First-principles data

Compound & Symmetry & System & Theory & Remark & Formation energy [eV/atom] & lab value \\
\hline
ZrVSi4 & F222 & - & GGA-PBE & doubtful: it includes the strain energy of another functional's geometry & -0.44 & - \\
orthorhombic Zn₆SeSTe₄ & C222 & - & GGA-PBE & - & -0.53 & - \\
Sb2SiO5 & Cmc21 & - & SevenNet-l3i5 (machine-learned potential) & - & -1.82 & - \\
hexagonal lanthanum yttrium scandium oxide (LaYSc₂O₆) & P6̄m2 & - & SevenNet-0 (machine-learned potential) & - & -3.54 & - \\
Pb2HfRuO6 & C2/m & - & TPSS & doubtful: it includes the strain energy of another functional's geometry & -1.83 & - \\
trigonal AlB₃N₂P₂ & P3m1 & - & DFT-LDA & - & -0.35 & - \\
cubic perovskite TlGeI₃ & - & - & r²SCAN & - & -0.56 & - \\
tetragonal GeSb₂Se₄ & I4̄m2 & - & r²SCAN & doubtful: it includes the strain energy of another functional's geometry & -0.13 & - \\
tetragonal cerium ruthenium aluminum oxide (Ce₂RuAlO₆) & P4/mmm & - & GGA-PBEsol & - & -2.62 & - \\
orthorhombic ZnGePSb & Pmm2 & - & PET-MAD-S 1.6 (machine-learned potential) & - & -0.10 & - \\
trigonal lanthanum scandium manganese oxide (LaScMn₂O₆) & P3̄m1 & - & LAK & doubtful: it includes the strain energy of another functional's geometry & -2.95 & - \\
trigonal Au₃In₂ intermetallic & P3̄m1 & - & GGA-PBEsol & - & -0.17 & - \\
cubic RuCo intermetallic & Pm3̄m & - & GGA-PBE & - & 0.34 & - \\
AlHf2VO8 & I-4 & - & r²SCAN & doubtful: it includes the strain energy of another functional's geometry & -3.36 & - \\
rhombohedral Li₄Cd₂PbSn intermetallic & R3̄m & - & GGA-PBE & - & -0.30 & - \\
orthorhombic PbZrSrBaO₆ & Pmmm & - & SevenNet-0 (machine-learned potential) & - & -2.47 & - \\
orthorhombic BiY₂SbO₇ & Imma & - & MACE-MPA-0 (machine-learned potential) & - & -2.54 & - \\
molybdenum zirconium sulfide (MoZrS₄) & - & free-standing 2D crystal & revPBE & doubtful: it includes the strain energy of another functional's geometry & -0.93 & - \\
orthorhombic ordered Ti₀.₅Zr₀.₅Si₂ & Amm2 & - & DFT-LDA & - & -0.70 & - \\
Ti2MoWSi8 & C222 & - & MACE-MPA-0 (machine-learned potential) & - & -0.49 & - \\
rhombohedral scandium gallium aluminum oxide (ScGaAl₂O₆) & R3 & - & GGA-PBE & doubtful: it includes the strain energy of another functional's geometry & -2.81 & - \\
rhombohedral yttrium aluminum oxide (YAlO₃) & R3̄c & - & SevenNet-0+D3(BJ) (machine-learned potential) & - & -3.43 & YAlO3 (perovskite, Pnma): formation enthalpy -1813.4 kJ/mol (298 K) \\
cubic GeTe & F4̄3m & - & GGA-PBEsol & - & 0.20 & GeTe (R3m): formation enthalpy -33.4 kJ/mol, or -0.173 eV/atom (298 K) \\
tetragonal cesium lead tin iodide (Cs₂PbSnI₆) & P4/m & - & PET-OMAD-S (machine-learned potential) & - & -1.12 & - \\
rhombohedral VNa₂Si₃O₉ & R3 & - & PBE+U & - & -2.87 & - \\
cubic TaAlCo₄ intermetallic & F4̄3m & - & GGA-PBE & - & -0.25 & - \\
rock-salt ScP & Fm-3m & - & DFT-LDA & - & -1.63 & formation enthalpy -343 kJ/mol (298 K, Knudsen effusion at 1767-2209 K) \\
orthorhombic tungsten molybdenum silicide (W₂MoSi₆) & C222 & - & DFT-LDA & - & -0.43 & - \\
monoclinic Ga₃As₂Sb & Pm & - & r²SCAN & - & -0.35 & - \\
tantalum vanadium selenide (Ta₃VSe₈) & - & free-standing 2D crystal & MACE-MPA-0 (machine-learned potential) & - & -0.78 & - \\
tetragonal CsGeI₃ & P4/mbm & - & GGA-PBEsol & - & -1.02 & - \\
monoclinic AlGa₇P₃As₅ & Cm & - & r²SCAN & doubtful: it includes the strain energy of another functional's geometry & -0.49 & - \\